crystal  space group  case  theory  remark  mean atomic volume [Å³/atom]  expt.
Co3Cu  Cmmm, #65  -  PET-OMat-S (machine-learned potential)  -  11  -
RbLiCuBr4  I-4m2, #119  -  GGA-PBEsol  -  34  -
PtPd3  P-6m2, #187  pressurized to 2 GPa  LDA  -  14  -
Sn3SSe5  R3, #146  -  PET-OMAD-S+D3(BJ) (machine-learned potential)  -  23  -
PbGe2SiO8  C2, #5  uniaxially strained by +1% along [100]  GGA-PBE  -  16  -
Ag3LiZn2S4  Imm2, #44  pressurized to 5 GPa  RPBE  -  19  -
ZnI2O6  P2_1, #4  (001)-plane biaxial strain: -0.75%  AM05  doubtful: it relaxed to a cell whose proportions differ from the given one's by over 8%  14  -
GaAl2P2N  Imm2  -  GGA-PBEsol  -  17  -
Ti2Sn  P6_3/mmc, #194  -  GGA-PBE  -  18  volume = 17.81 Å³/atom (diffraction)
Si2P2O  Cmc2_1, #36  -  SevenNet-0+D3(BJ) (machine-learned potential)  -  18  -
Zr2TiNiSi4  Pm, #6  (010)-plane biaxial strain: -2%  PET-OMAD-S (machine-learned potential)  -  15  -
CaSrTi2O6  P4mm, #99  (001)-plane biaxial strain: +1.5%  MACE-MPA-0 (machine-learned potential)  -  12  -